Computed values

At the DFT (LDA) level, HgZnTe2 in P3m1 (remark: without LO-TO splitting) shows a highest Γ-point phonon frequency of 181 1/cm.
According to DFT-PBE, wurtzite aluminum nitride in P6$_3$mc (-2% (0001) biaxial strain) (remark: without LO-TO splitting) has a highest Γ-point phonon frequency of 723 1/cm. When AlN (F-43m) is measured, the highest zone-centre phonon is 646 cm⁻¹ (film, infrared spectroscopic ellipsometry).
According to DFT-PBEsol, nisbite (nickel diantimonide) (-0.8% (010) biaxial strain) (remark: without LO-TO splitting) has a highest Γ-point phonon frequency of 248 1/cm.
According to DFT-PBEsol, zinc-blende ZnSe in F-43m (remark: without LO-TO splitting) has a highest Γ-point phonon frequency of 210 1/cm. Experiment gives it a highest zone-centre phonon of 205 cm⁻¹ (zinc blende, powder, 300 K, Raman scattering).
At the PET-OMat-S (machine-learned potential) level, Pt$_2$PdNiSi$_4$ in Pm (remark: without LO-TO splitting) shows a highest Γ-point phonon frequency of 411 1/cm.
According to PET-MAD-S 1.6 (machine-learned potential), Ga$_3$AlP$_2$Sb$_2$ in Amm2 (remark: without LO-TO splitting) has a highest Γ-point phonon frequency of 383 1/cm.
At the DFT-r2SCAN level, zircon-type hafnium silicate (shear strain of +3.38% between the [100] and [001] directions) (remark: without LO-TO splitting) shows a highest Γ-point phonon frequency of 1029 1/cm. Experimentally, unstrained HfSiO4 (I41/amd) has a highest zone-centre phonon of 1018 cm⁻¹ (Raman spectroscopy).
At the PET-OMat-S (machine-learned potential) level, HfVN2 in P-6m2 (+1.2% biaxial strain in the (0001) plane) (remark: without LO-TO splitting) shows a highest Γ-point phonon frequency of 662 1/cm.
At the r2SCAN+rVV10 level, InGa3TeSe3 in P3m1 (+0.75% biaxial strain in the (0001) plane) (remark: without LO-TO splitting) shows a highest Γ-point phonon frequency of 294 1/cm.
According to PET-MAD-S 1.6 (machine-learned potential), KNa2SbBr6 in P4/m (remark: without LO-TO splitting) has a highest Γ-point phonon frequency of 281 1/cm.
According to DFT-PBEsol, HfMoO$_5$ in C2/m (ε_[100] = -1.6%, uniaxial) (remark: without LO-TO splitting) has a highest Γ-point phonon frequency of 964 1/cm.
At the PET-OMat-S+D3(BJ) (machine-learned potential) level, InGa$_4$AlAs$_6$ in R3 (remark: without LO-TO splitting) shows a highest Γ-point phonon frequency of 357 1/cm.
At the DFT-PBE level, ordered InP$_{0.5}$Sb$_{0.5}$ in R3m (remark: without LO-TO splitting) shows a highest Γ-point phonon frequency of 282 1/cm.
At the DFT (LDA) level, platinum disulfide in P$\bar{3}$m1 (remark: without LO-TO splitting) shows a highest Γ-point phonon frequency of 339 1/cm. As measured, PtS2 (P-3m1) has a highest zone-centre phonon of 343 cm⁻¹ (film, Raman).
At the MACE-MPA-0 (machine-learned potential) level, In$_4$P$_2$AsSb in P$\bar{4}$m2 (-0.75% (001) biaxial strain) (remark: without LO-TO splitting) shows a highest Γ-point phonon frequency of 301 1/cm.
According to PET-MAD-S 1.6 (machine-learned potential), GaAlAsSb in P3m1 (+3.6% axial strain along [1$\bar{1}$00] at fixed cross-section) (remark: without LO-TO splitting) has a highest Γ-point phonon frequency of 344 1/cm.
According to DFT-PBEsol, wurtzite Si$_{0.5}$Ge$_{0.5}$ in P6$_3$mc (remark: without LO-TO splitting) has a highest Γ-point phonon frequency of 407 1/cm. Experimentally, Si0.5Ge0.5 (diamond-type random alloy, Fd-3m) has a highest zone-centre phonon of 490 cm⁻¹ (film, 300 K, Raman scattering).
At the PET-OMat-S (machine-learned potential) level, Co$_3$Ag$_3$Sn$_2$ in R$\bar{3}$m (remark: without LO-TO splitting) shows a highest Γ-point phonon frequency of 208 1/cm.
At the EAM (force field) level, Cu$_5$Pt$_3$Ni$_2$ in P2/m (remark: doubtful: it relaxed to a cell whose proportions differ from the given one's by over 8%; without LO-TO splitting) shows a highest Γ-point phonon frequency of 277 1/cm.
At the MACE-MPA-0 (machine-learned potential) level, MgCuZnO$_3$ in P3m1 (remark: without LO-TO splitting) shows a highest Γ-point phonon frequency of 510 1/cm.
At the PET-OMat-S (machine-learned potential) level, CoFeN2 in P-4m2 (+2.4% biaxial strain in the (001) plane, other dimensions held) (remark: without LO-TO splitting) shows a highest Γ-point phonon frequency of 560 1/cm.
According to DFT-PBEsol, rocksalt vanadium monohydride (remark: without LO-TO splitting) has a highest Γ-point phonon frequency of 1046 1/cm.
At the SevenNet-l3i5 (machine-learned potential) level, SnSiO4 in C2 (remark: without LO-TO splitting) shows a highest Γ-point phonon frequency of 1120 1/cm.
At the DFT-PBEsol level, LaZn$_2$ in P6/mmm (remark: without LO-TO splitting) shows a highest Γ-point phonon frequency of 168 1/cm.
At the r2SCAN+rVV10 level, WMoS2Se2 in P-6m2 (+2% uniaxial strain along [1-100]) (remark: without LO-TO splitting) shows a highest Γ-point phonon frequency of 424 1/cm.
At the SevenNet-0 (machine-learned potential) level, Cd$_3$In$_2$SiO$_8$ in Cm (remark: without LO-TO splitting) shows a highest Γ-point phonon frequency of 702 1/cm.
According to DFT (LDA), CuTlAl in Fmmm (remark: without LO-TO splitting) has a highest Γ-point phonon frequency of 370 1/cm.
At the PET-OMat-S (machine-learned potential) level, Cu$_2$CoSiTe$_4$ in I$\bar{4}$2m (remark: not the ground state; without LO-TO splitting) shows a highest Γ-point phonon frequency of 309 1/cm.
At the SevenNet-0 (machine-learned potential) level, ordered AlAs$_{0.6}$Sb$_{0.4}$ in Imm2 (remark: without LO-TO splitting) shows a highest Γ-point phonon frequency of 316 1/cm.
According to DFT (LDA), AuZnGa in F$\bar{4}$3m (remark: without LO-TO splitting) has a highest Γ-point phonon frequency of 168 1/cm.
According to DFT-r2SCAN, SbNbO$_4$ in P$\bar{1}$ (keeping the AsNbO$_4$ lattice) (remark: without LO-TO splitting) has a highest Γ-point phonon frequency of 917 1/cm.
At the SevenNet-0 (machine-learned potential) level, Pb$_2$TiRuO$_6$ in I4/m (remark: without LO-TO splitting) shows a highest Γ-point phonon frequency of 698 1/cm.